DFT results

Within DD-r2SCANH, Ge substituting for O (site 3 of 4) in Bi2Al4O9 in Pbam (1 in 18) is found to have a computed largest energy gap near the Fermi level of 1.652 eV and a computed ε(lowest unoccupied) − ε(highest occupied) of 1.150 eV.
A neutral Na-on-In antisite (site 1 of 2) in NaIn2BiI6 in R3 (30-atom cell) was studied in hybrid DFT (HSE06), where its computed largest energy gap near the Fermi level equals 2.579 eV and its computed ε(lowest unoccupied) − ε(highest occupied) equals 2.579 eV.
Within hybrid DFT (HSE06), Ga-site Hg in Al2GaP3 in P21 (1 of 4 replaced) is found to have a computed largest energy gap near the Fermi level of 1.870 eV and a computed ε(lowest unoccupied) − ε(highest occupied) of 0.000 eV.
Lu-site Hf in TaLu2YO7 in Cmcm (1 of 8 replaced) was studied in GAM, where its computed largest energy gap near the Fermi level equals 2.266 eV and its computed ε(lowest unoccupied) − ε(highest occupied) equals 0.816 eV.
A neutral vacancy on the Pb sublattice in PbCsI3 in Cmcm (supercell size: 30 atoms) was studied in DD-r2SCANH, where its computed largest energy gap near the Fermi level equals 2.641 eV and its maximum atom-resolved spin moment equals 0.303 μ_B.
Within CAM-B3LYP, a neutral vacancy on the Ti sublattice in TiCsTe2 in C2/c (supercell size: 32 atoms) is found to have a computed largest energy gap near the Fermi level of 4.099 eV, a computed ε(lowest unoccupied) − ε(highest occupied) of 4.099 eV, a net spin magnetic moment per cell of 4 μ_B and a maximum atom-resolved spin moment of 0.989 μ_B.
S substituting for O (site 6 of 6) in Pb2HfTiO6 in P-1 (1 in 24) was studied in hybrid DFT (HSE06), where its computed largest energy gap near the Fermi level equals 3.590 eV and its computed ε(lowest unoccupied) − ε(highest occupied) equals 3.590 eV.
Within hybrid DFT (HSE06), Bi-site Cd (site 1 of 2) in InBi3Te6 in Cmc21 (1 of 12 replaced) is found to have a computed largest energy gap near the Fermi level of 0.534 eV and a computed ε(lowest unoccupied) − ε(highest occupied) of 0.000 eV.
Within GW (G0W0@r2SCAN), neutral interstitial O in RuYKH6 in F-43m (supercell size: 36 atoms) is found to have a computed largest energy gap near the Fermi level of 3.370 eV and a computed ε(lowest unoccupied) − ε(highest occupied) of 3.370 eV.
Within r2SCAN0, S-site As (site 3 of 3) in AlNiY3S7 in P63 (1 of 14 replaced) (remark: doubtful) is found to have a computed largest energy gap near the Fermi level of 2.250 eV.
A neutral Mg vacancy (site 3 of 3) in SrMg3SnN4 in Cm (27-atom cell) was studied in DFT (PBEsol), where its computed largest energy gap near the Fermi level equals 0.747 eV and its computed ε(lowest unoccupied) − ε(highest occupied) equals 0.000 eV.
Within r2SCAN+D3(BJ)-ATM, S-site P (site 3 of 4) in HgCd4S4Te in Cm (1 of 12 replaced) is found to have a computed largest energy gap near the Fermi level of 0.594 eV and a computed ε(lowest unoccupied) − ε(highest occupied) of 0.000 eV.
Within hybrid DFT (HSE06), Te-site As (site 3 of 3) in ZnCd4Se2Te3 in C2 (1 of 9 replaced) (remark: doubtful: a missing or small moment may come from starting with too little spin, or none) is found to have a computed largest energy gap near the Fermi level of 1.198 eV and a computed ε(lowest unoccupied) − ε(highest occupied) of 0.000 eV.
Within r2SCAN+rVV10, O-site As (site 3 of 3) in Sn2PO4Cl in Ama2 (1 of 24 replaced) is found to have a computed largest energy gap near the Fermi level of 1.599 eV and a computed ε(lowest unoccupied) − ε(highest occupied) of 0.782 eV.
Cs2SCl4Br2 in I4/mmm was studied in r2SCANh, where its computed largest energy gap near the Fermi level equals 2.571 eV and its computed ε(lowest unoccupied) − ε(highest occupied) equals 2.571 eV.
Within DFT (r2SCAN), S-site As (next to 2 Mo and 1 W) in Mo3WS4Se4 in Imm2 (6.25% As-doped) is found to have a computed largest energy gap near the Fermi level of 0.812 eV and a computed ε(lowest unoccupied) − ε(highest occupied) of 0.000 eV.
Within hybrid DFT (HSE06), Al3Ga3As5Sb in Pm is found to have a computed largest energy gap near the Fermi level of 1.161 eV and a computed ε(lowest unoccupied) − ε(highest occupied) of 1.161 eV.
Within r2SCANh, WOCl4 in I4 is found to have a computed largest energy gap near the Fermi level of 2.789 eV and a computed ε(lowest unoccupied) − ε(highest occupied) of 2.789 eV.
Within DFT (PBEsol), O-site H (site 2 of 4) in TiYSi2O7 in C2 (14.3% H-doped) is found to have a computed largest energy gap near the Fermi level of 3.441 eV and a computed ε(lowest unoccupied) − ε(highest occupied) of 0.130 eV.
Zn4Se3Te in Amm2 was studied in hybrid DFT (HSE06), where its computed largest energy gap near the Fermi level equals 1.726 eV and its computed ε(lowest unoccupied) − ε(highest occupied) equals 1.726 eV.
Within r2SCAN50, a neutral Co-on-Li antisite defect in CoLiPO4 in C2/c (supercell size: 42 atoms) (remark: doubtful) is found to have a computed largest energy gap near the Fermi level of 6.113 eV. Experimentally, undoped CoLiPO4 (Pnma) has an optical gap of 4.6 eV (powder, main absorption edge in diffuse reflectance).
Within HSE12, Br-site S in EuHBr in P4/nmm (1 of 8 replaced) is found to have a computed largest energy gap near the Fermi level of 1.890 eV, a computed ε(lowest unoccupied) − ε(highest occupied) of 0.443 eV, a net spin magnetic moment per cell of 55 μ_B and a maximum atom-resolved spin moment of 6.843 μ_B.
scheelite-type ZrGeO4 was studied in CAM-B3LYP, where its computed largest energy gap near the Fermi level equals 9.128 eV and its computed ε(lowest unoccupied) − ε(highest occupied) equals 9.128 eV.
TiVO4 in Pca21 was studied in PBEsol+U (remark: doubtful: the cells may differ in a second way, such as a distortion that only some of them made, so their differences needn't come from the stated change), where its computed largest energy gap near the Fermi level equals 1.631 eV and its computed ε(lowest unoccupied) − ε(highest occupied) equals 1.631 eV.
HfSr6O8 in Fm-3m was studied in SCAN+rVV10, where its computed largest energy gap near the Fermi level equals 4.063 eV and its computed ε(lowest unoccupied) − ε(highest occupied) equals 4.063 eV.
Within DD-RSH-CAM, TiS3 in P21/m is found to have a computed largest energy gap near the Fermi level of 1.182 eV and a computed ε(lowest unoccupied) − ε(highest occupied) of 1.182 eV. As measured, it has a band gap of 1.3 eV.
Within DSH, Bi substituting for As (site 6 of 6) in Ga8PAs6Sb in Pm (1 in 12) is found to have a computed largest energy gap near the Fermi level of 0.931 eV and a computed ε(lowest unoccupied) − ε(highest occupied) of 0.931 eV.
Within PBE0, Li2VF6 in P42/mnm (remark: doubtful) is found to have a computed largest energy gap near the Fermi level of 4.257 eV.
Within DFT (PBEsol), Sc2C3N6 in C2/m is found to have a computed largest energy gap near the Fermi level of 1.704 eV and a computed ε(lowest unoccupied) − ε(highest occupied) of 1.704 eV.
Within DSH, a neutral He interstitial in Rb2CaCdF6 in Fm-3m (40-atom cell) is found to have a computed largest energy gap near the Fermi level of 11.06 eV and a computed ε(lowest unoccupied) − ε(highest occupied) of 11.06 eV.
Within DFT (r2SCAN), KLaTi2O6 in C2/m is found to have a computed largest energy gap near the Fermi level of 3.980 eV and a computed ε(lowest unoccupied) − ε(highest occupied) of 3.980 eV.
Within hybrid DFT (HSE06), In-site Se in thortveitite-type In2Si2O7 (1 of 6 replaced) (remark: doubtful) is found to have a computed largest energy gap near the Fermi level of 2.120 eV.